DFT results

Compound, Space group, Method, Remark, Result, lab value
Fe3Sn2Sb, "P6/mmm, No. 191", r2SCAN, the magnetic order is undecided, highest magnetic moment on any atom 2.72 μ_B; saturation magnetisation μ_0M_s 0.83 T; absolute value of the spin polarization at EF 8 %; energy of the lowest non-ferromagnetic order relative to the ferromagnetic state 1 meV per magnetic atom, -
Re2BeAlSi2, "Amm2, No. 38", r2SCAN, the magnetic order is undecided, highest magnetic moment on any atom 0.10 μ_B; saturation magnetisation μ_0M_s 0.04 T; absolute value of the spin polarization at EF 9 %; energy of the lowest non-ferromagnetic order relative to the ferromagnetic state 0.4 meV per magnetic atom, -
Fe2CrSi, Fm-3m, PBE, -, highest magnetic moment on any atom 1.73 μ_B; saturation magnetisation μ_0M_s 0.00 T; absolute value of the spin polarization at EF 0.0 %; energy of the lowest non-ferromagnetic order relative to the ferromagnetic state -24 meV per magnetic atom, "saturation moment per atom 0.5125 μB (polycrystal, 5 K, saturation magnetisation)"
BaFeCoAs2, "I-4m2, No. 119", r2SCAN, -, highest magnetic moment on any atom 2.88 μ_B; saturation magnetisation μ_0M_s 0.00 T; absolute value of the spin polarization at EF 0.0 %, -
V2Re2FeSi, "Cmmm, No. 65", r2SCAN, -, highest magnetic moment on any atom 1.74 μ_B; saturation magnetisation μ_0M_s 0.00 T; absolute value of the spin polarization at EF 0.0 %; energy of the lowest non-ferromagnetic order relative to the ferromagnetic state -63 meV per magnetic atom, -
FeAlO2(OH)2, "Pm, No. 6", r2SCAN+rVV10, -, highest magnetic moment on any atom 3.83 μ_B; saturation magnetisation μ_0M_s 0.00 T; energy of the lowest non-ferromagnetic order relative to the ferromagnetic state -53 meV per magnetic atom, -
Cu8Zn9NiS18, P31m, r2SCAN, the magnetic order is undecided, highest magnetic moment on any atom 0.95 μ_B; saturation magnetisation μ_0M_s 0.01 T; absolute value of the spin polarization at EF 28 %; energy of the lowest non-ferromagnetic order relative to the ferromagnetic state 3 meV per magnetic atom, -
VO(OH)2, "C2/c, No. 15", r2SCAN+D4, -, highest magnetic moment on any atom 0.71 μ_B; saturation magnetisation μ_0M_s 0.00 T; energy of the lowest non-ferromagnetic order relative to the ferromagnetic state -2.1 meV per magnetic atom, -
LuCoP, "P-6m2, No. 187", PBE, -, highest magnetic moment on any atom 0.11 μ_B; saturation magnetisation μ_0M_s 0.00 T; absolute value of the spin polarization at EF 0.0 %; energy of the lowest non-ferromagnetic order relative to the ferromagnetic state 1 meV per magnetic atom, -
RbUCl6, "R-3, No. 148", r2SCAN+rVV10, the magnetic order is undecided, highest magnetic moment on any atom 1.09 μ_B; saturation magnetisation μ_0M_s 0.05 T; energy of the lowest non-ferromagnetic order relative to the ferromagnetic state 0.0 meV per magnetic atom, -
LiNi2Al, Fm-3m, r2SCAN, -, highest magnetic moment on any atom 0.19 μ_B; saturation magnetisation μ_0M_s 0.08 T; absolute value of the spin polarization at EF 40 %; energy of the lowest non-ferromagnetic order relative to the ferromagnetic state 5 meV per magnetic atom, -
CsTi2Bi2O, P4/mmm, r2SCAN+rVV10, the magnetic order is undecided, highest magnetic moment on any atom 0.29 μ_B; saturation magnetisation μ_0M_s 0.00 T; absolute value of the spin polarization at EF 0.0 %; energy of the lowest non-ferromagnetic order relative to the ferromagnetic state -1 meV per magnetic atom, -
CdCrS2, "I2_12_12_1, No. 24", r2SCAN, -, highest magnetic moment on any atom 3.36 μ_B; saturation magnetisation μ_0M_s 0.54 T; energy of the lowest non-ferromagnetic order relative to the ferromagnetic state 20 meV per magnetic atom, -
CaSc3N4, "Pm-3m, No. 221", r2SCAN, the magnetic order is undecided, highest magnetic moment on any atom 0.14 μ_B; saturation magnetisation μ_0M_s 0.06 T; absolute value of the spin polarization at EF 27 %; energy of the lowest non-ferromagnetic order relative to the ferromagnetic state 0.1 meV per magnetic atom, -
BaMn2P2, "I4/mmm, No. 139", r2SCAN, -, highest magnetic moment on any atom 3.70 μ_B; saturation magnetisation μ_0M_s 0.00 T, "ordered moment 4.2 μB (ThCr2Si2-type tetragonal, powder, for Mn, neutron diffraction)"
La2Yb2Sb3, "I2_13, No. 199", r2SCAN, the magnetic order is undecided, highest magnetic moment on any atom 0.16 μ_B; saturation magnetisation μ_0M_s 0.04 T; absolute value of the spin polarization at EF 46 %; energy of the lowest non-ferromagnetic order relative to the ferromagnetic state 3 meV per magnetic atom, -
Zr3Co2Pd, "P4/mmm, No. 123", r2SCAN, -, highest magnetic moment on any atom 1.57 μ_B; saturation magnetisation μ_0M_s 0.00 T; absolute value of the spin polarization at EF 0.0 %; energy of the lowest non-ferromagnetic order relative to the ferromagnetic state -20 meV per magnetic atom, -
LuFe2B6, "Immm, No. 71", r2SCAN, -, highest magnetic moment on any atom 1.41 μ_B; saturation magnetisation μ_0M_s 0.00 T; absolute value of the spin polarization at EF 0.0 %; energy of the lowest non-ferromagnetic order relative to the ferromagnetic state -30 meV per magnetic atom, -
MnSbTe2I, "P3m1, No. 156", r2SCAN+rVV10, -, highest magnetic moment on any atom 4.49 μ_B; saturation magnetisation μ_0M_s 0.00 T; energy of the lowest non-ferromagnetic order relative to the ferromagnetic state -2 meV per magnetic atom, -
Sc2In, "P6_3/mmc, No. 194", r2SCAN, -, highest magnetic moment on any atom 0.42 μ_B; saturation magnetisation μ_0M_s 0.16 T; absolute value of the spin polarization at EF 81 %, -
UBe16C9, "R-3m, No. 166", r2SCAN, the magnetic order is undecided, highest magnetic moment on any atom 0.07 μ_B; saturation magnetisation μ_0M_s 0.01 T; absolute value of the spin polarization at EF 33 %; energy of the lowest non-ferromagnetic order relative to the ferromagnetic state 1 meV per magnetic atom, -
Mg2CoMo2O5, "C2/m, No. 12", r2SCAN+U, -, highest magnetic moment on any atom 2.63 μ_B; saturation magnetisation μ_0M_s 0.03 T; absolute value of the spin polarization at EF 36 %; energy of the lowest non-ferromagnetic order relative to the ferromagnetic state -125 meV per magnetic atom, -
YbRh2B2C, I4/mmm, r2SCAN, -, highest magnetic moment on any atom 0.43 μ_B; saturation magnetisation μ_0M_s 0.00 T; absolute value of the spin polarization at EF 0.0 %; energy of the lowest non-ferromagnetic order relative to the ferromagnetic state -12 meV per magnetic atom, -
TiCuAl, "Imma, No. 74", r2SCAN, -, highest magnetic moment on any atom 0.97 μ_B; saturation magnetisation μ_0M_s 0.35 T; absolute value of the spin polarization at EF 15 %; energy of the lowest non-ferromagnetic order relative to the ferromagnetic state 31 meV per magnetic atom, -
Li4Co3Ti2O9, "C2/m, No. 12", r2SCAN+U, the magnetic order is undecided, highest magnetic moment on any atom 2.60 μ_B; saturation magnetisation μ_0M_s 0.65 T; energy of the lowest non-ferromagnetic order relative to the ferromagnetic state 0.0 meV per magnetic atom, -
La2Os3Al, R-3m, r2SCAN, the magnetic order is undecided, highest magnetic moment on any atom 0.53 μ_B; saturation magnetisation μ_0M_s 0.15 T; absolute value of the spin polarization at EF 19 %; energy of the lowest non-ferromagnetic order relative to the ferromagnetic state 2 meV per magnetic atom, -
Fe2InO4, C2/m, r2SCAN, -, highest magnetic moment on any atom 3.49 μ_B; saturation magnetisation μ_0M_s 0.00 T; energy of the lowest non-ferromagnetic order relative to the ferromagnetic state -89 meV per magnetic atom, -
Li2MnO2F, "C2/m, No. 12", r2SCAN+U, -, highest magnetic moment on any atom 3.30 μ_B; saturation magnetisation μ_0M_s 0.00 T; energy of the lowest non-ferromagnetic order relative to the ferromagnetic state -60 meV per magnetic atom, -
U2Os3Ga, "P6_3/mmc, No. 194", r2SCAN, -, highest magnetic moment on any atom 1.56 μ_B; saturation magnetisation μ_0M_s 0.29 T; absolute value of the spin polarization at EF 22 %; energy of the lowest non-ferromagnetic order relative to the ferromagnetic state 11 meV per magnetic atom, -
La3I, "P-6m2, No. 187", r2SCAN+rVV10, the magnetic order is undecided, highest magnetic moment on any atom 0.38 μ_B; saturation magnetisation μ_0M_s 0.14 T; absolute value of the spin polarization at EF 9 %; energy of the lowest non-ferromagnetic order relative to the ferromagnetic state 0.0 meV per magnetic atom, -
ScZr2In, P4/mmm, r2SCAN, -, highest magnetic moment on any atom 0.39 μ_B; saturation magnetisation μ_0M_s 0.00 T; absolute value of the spin polarization at EF 0.0 %; energy of the lowest non-ferromagnetic order relative to the ferromagnetic state -9.4 meV per magnetic atom, -
FeCoP, "Pnma, No. 62", r2SCAN, -, highest magnetic moment on any atom 2.15 μ_B; absolute value of the spin polarization at EF 42 %, -